Computed values

At the AM05 level, tetragonal Pd-Ag compound Pd3Ag2 (space group #123) shows a calculated bandgap of 0.00 eV.
According to SevenNet-0 (machine-learned potential), tetragonal barium aluminum silver oxide (Ba2AlAgO4) (space group #123) has a mean atomic volume of 16.4 A^3/atom.
According to r2SCAN+D3(BJ), monoclinic C6H8N2O2 (space group #14) (2 GPa) has a mean atomic volume of 7.6 A^3/atom. In the lab, C6H8N2O2 (P21/c) at ambient pressure shows a volume of 9.13 Å³/atom (100 K, diffraction).
According to GGA-PBEsol, hexagonal indium gallium sulfide (InGaS3) (space group #169) (biaxial ε∥ = -1%, (0001) plane) has an energy relative to the unstrained structure of 1.148 meV per atom and an avg. in-plane stress (+ = tension) of -0.642 GPa.
According to evGW0@r2SCAN, rhombohedral barium bismuth bromide (Ba2BiBr) (space group #166) has a calculated minimum direct band gap of 1.906 eV.
At the r²SCAN level, tetragonal Hf-Cr-Zn compound HfCr4Zn3 (space group #123) (lattice fixed to that of HfCr4Al3) shows a density of states N(E) averaged over approximately EF ± 0.2 eV of 0.526 states/eV per atom, a spin polarisation of the electronic states near the Fermi level of -37.48 %, a Voigt–Reuss–Hill shear modulus of 68.32 GPa, a Hill-averaged Young's modulus of 171.7 GPa, a C11 of 179.4 GPa and a C12 of 83.78 GPa.
According to r2SCAN+D3(BJ), MgGa2SiO6 (space group P-6m2) has a formation enthalpy of -2.28 eV/atom.
At the MACE-MPA-0 (machine-learned potential) level, triclinic NaO4S (space group #2) shows a formation enthalpy of -1.60 eV/atom.
According to rVV10, triclinic Br6PdTe2 (space group #2) (2 GPa) has a calculated minimum direct band gap of 1.173 eV.
At the SG4 level, monoclinic Ni-Sn-In compound Ni4Sn3In (space group #8) shows a mean atomic volume of 16.8 A^3/atom.
According to r²SCAN, orthorhombic Ag-Co-Al compound AgCo5Al6 (space group #65) has a magnetic moment of 0.26 μB per atom.
According to r²SCAN, trigonal C4SiTa2Ti (space group #156) (biaxial ε∥ = +2%, (10-10) plane) has a density of states N(E) averaged over approximately EF ± 0.2 eV of 0.459 states/eV per atom, an energy relative to the unstrained structure of 9.953 meV per atom and an avg. in-plane stress (+ = tension) of 6.184 GPa.
At the r²SCAN level, tetragonal iron titanium bismuth oxide (FeTi2BiO6) (space group #107) (lattice fixed to that of ScTi2BiO6) shows an average nearest-neighbour interatomic distance of 1.934 Å and a ⟨dNN⟩ (Fe site, 5-fold coordination) of 2.091 Å.
According to r²SCAN, tetragonal Sc-Cr-Ir compound ScCrIr6 (space group #123) has a formation enthalpy of -0.42 eV/atom.
At the PET-OMAD-S (machine-learned potential) level, LiZrCu4 (space group F-43m) shows a longitudinal acoustic velocity (polycrystalline average) of 5.104 km s⁻¹, a shear sound speed (polycrystalline) of 2.755 km s⁻¹ and a Debye characteristic temperature from elastic data of 384.2 K.
At the GGA-PBEsol level, cubic rubidium lithium aluminum hydride (Rb2LiAlH6) (space group #225) shows a K0 of 31 GPa.
At the r2SCAN+rVV10 level, orthorhombic La-Ir-Rh-Pt compound LaIrRhPt3 (space group #74) shows a calculated bandgap of 0.00 eV.
According to GGA-PBEsol, monoclinic hafnium tantalum tungsten carbide (HfTaW2C4) (space group #12) has a mean atomic volume of 10.9 A^3/atom.
According to PBEsol+DMFT, tetragonal V-Ir-Ga compound VIr3Ga2 (space group #123) (5 GPa) has a calculated bandgap of 0.00 eV.
At the r2SCAN+D3(BJ) level, C14H12F4Br2N2 (space group P21/c) (remark: doubtful: the cell isn't fully relaxed) shows a CBM effective mass of 2.70 m_0.
At the mTASK level, tetragonal tantalum zirconium titanium oxide (TaZrTi2O8) (space group #89) shows a 589 nm reflectivity of 14.70 %, a refractive index at a wavelength of 589 nm of 2.241, a 589 nm extinction coefficient of 0.075, a refractive index at a wavelength of 193 nm of 2.847 and a 193 nm extinction coefficient of 0.834.
According to r2SCAN+SOC, orthorhombic niobium indium nitride (Nb3InN) (space group #63) has a density of states N(E) averaged over approximately EF ± 0.2 eV of 0.654 states/eV per atom.
According to HSEsol, Pb2RuTaO6 (space group P4/mmm) (at 5 GPa) has a magnetic moment of 0.10 μB per atom.
According to GGA-PBEsol, triclinic GeNiO2 (space group #1) (6 GPa) has a lattice parameter a of 4.195 Å, a b-axis lattice constant of 4.813 Å, a lattice parameter c of 5.080 Å, a mass density of 6.716 g/cm³, an average nearest-neighbour interatomic distance of 1.844 Å and a shortest bond length from O to its first coordination sphere of 1.805 Å.